Simulation summary

Q: What does GGA-PBEsol give for ordered Cs₀.₂₅Rb₀.₇₅O [C2, #5]?
A: The static relative permittivity is 7.5.

Q: What does GGA-PBEsol give for Al₃CuAs₂S₂ [P-4m2, #115]?
A: The hole eff. mass (directional harmonic avg.) is 0.437 m0, the VRH shear modulus G is 36.47 GPa, the polycrystalline Young's modulus (Hill) is 95.02 GPa, the stiffness matrix element C11 is 144.2 GPa and the stiffness matrix element C12 is 36.62 GPa.

Q: What does GGA-PBEsol give for InGa₂PBi₂ [P3m1, #156]?
A: The softest optical mode frequency at q = 0 (negative if unstable) is 20.78 cm⁻¹.

Q: What does r²SCAN+D3(BJ) give for AuK₂Cs₃Sb₂ [R-3m, #166] (remark: without LO-TO splitting)?
A: The highest optical phonon frequency at Γ is 164 cm⁻¹.

Q: What does r²SCAN give for NbPt2Ag [P4/mmm]?
A: The volume is 16.4 Å³/atom.

Experiment gives unstrained Zn2KBO3Cl2 (R32) a = 4.962, c = 26.386 Å (293 K, X-ray diffraction).
Task: estimate the HSE result for Zn₂KBO₃Cl₂ [R32, #155] (ε_biax = +0.75% in the (0001) plane).
Answer: cell length a 4.994 Å, cell parameter along the c axis 26.60 Å, ρ_calc 2.598 g/cm^3, mean distance to the closest neighbouring atom 1.910 Å, shortest K–neighbor distance in the first coordination shell 3.226 Å and longest center-to-vertex distance in the K coordination polyhedron 3.226 Å

Q: What does GGA-PBEsol give for BeCd₄Te₅ [R3m, #160] (+2% [0001] uniaxial strain)?
A: The softest optical mode frequency at q = 0 (negative if unstable) is 22.28 cm⁻¹.

Task: estimate the GGA-PBEsol result for SnCdPAs [R3m, #160] (remark: without LO-TO splitting).
Answer: highest optical phonon frequency at Γ 316 cm⁻¹